Simulation summary

Crystal & Symmetry & Functional & Result & experiment \\
\hline
SrSbPO6 & P312 & PBEsol & lowest zone-center optical phonon frequency (negative if imaginary) 130.3 cm-1; relative permittivity ε$_{r}$ (electronic contribution, averaged over directions) 3.439; static refractive index n(0) averaged over directions 1.854; n$_{e}$ − n$_{o}$ -0.186 & - \\
SrPbO3 & C2/m & r2SCAN & heat of formation -1.9 eV per atom & SrPbO3 (Pnma): formation enthalpy -949.4 kJ/mol (powder, 298.15 K, isoperibol solution calorimetry in 6M HCl) \\